Calculated properties

We ran PET-OMAD-S (machine-learned potential) on Cs₂KRbMg₂Cd₂Sb₄ in Fmm2, #42 (+1.2% uniaxial strain along [100]) and found that its energy relative to the unstrained cell is 0.559 meV/atom and its uniaxial stress, positive in tension is 0.439 GPa.
We ran PET-OMat-S (machine-learned potential) on Y₆ScInN₈ in P2/m, #10 and found that its lowest optical phonon at the zone centre (negative if imaginary) is 89.85 cm⁻¹.
When Hf₂In₂C in R-3m, #166 (+1.5% biaxial strain in the (0001) plane) is calculated with hybrid DFT (HSE06), the volume is 20.0 Å³ per atom.
We ran DFT (LDA) on C₁₄H₈ClNO₂ in P2₁2₁2₁, #19 (at 3 GPa) and found that its calculated smallest direct gap is 1.605 eV.
We ran r²SCAN+D3(BJ) on HRhS₂ in Pmn2₁, #31 (-1.6% biaxial strain in the (010) plane) and found that its volume is 15.4 Å³ per atom.
We ran TM on Ta3WS6 in R3 (remark: doubtful: the average over energy may be far from the value at the Fermi level itself, and can even change the other way) and found that its density of states within about 0.2 eV of the Fermi level is 0.521 states/eV per atom.
When SrBiO3 in C2/m is calculated with hybrid DFT (HSE06), the onset of strong absorption (10 per μm) is 1.904 eV, the reflectance at 589 nm is 43.35 %, the refractive index at 589 nm is 3.685, the extinction coefficient at 589 nm is 2.017, the refractive index at 193 nm is 2.376 and the extinction coefficient at 193 nm is 0.877.
When RhMnNi₂Se₈ in C2/m, #12 (at 4 GPa) is calculated with r²SCAN+rVV10 (remark: not the ground state), the lattice constant a is 12.35 Å, the lattice constant b is 7.092 Å, the lattice constant c is 4.912 Å, the density is 7.000 g/cm³, the mean distance to the nearest neighbour is 2.391 Å and the shortest distance from Rh to its first shell of neighbours is 2.438 Å.
When Pb2Cd3SeTe4 in I4mm (at 6 GPa) is calculated with SOGGA11, the density of states within about 0.2 eV of the Fermi level is 0.145 states/eV per atom.
When FePd₈ in I4/mmm, #139 (spins alternating (001) planes) is calculated with DFT (r2SCAN), the magnetic moment is 0.00 μB per atom.
We ran r²SCAN+rVV10 on Y₄RuNi₃ in I4/mmm, #139 (I4/mmm order with 50% unlike pairs) and found that its formation energy is -0.34 eV per atom.
We ran DFT (r2SCAN) on Al₂Cu in I4₁/amd, #141 and found that its volume is 14.8 Å³ per atom. When Al2Cu (I4/mcm) is measured, the volume is 14.96 Å³/atom (diffraction).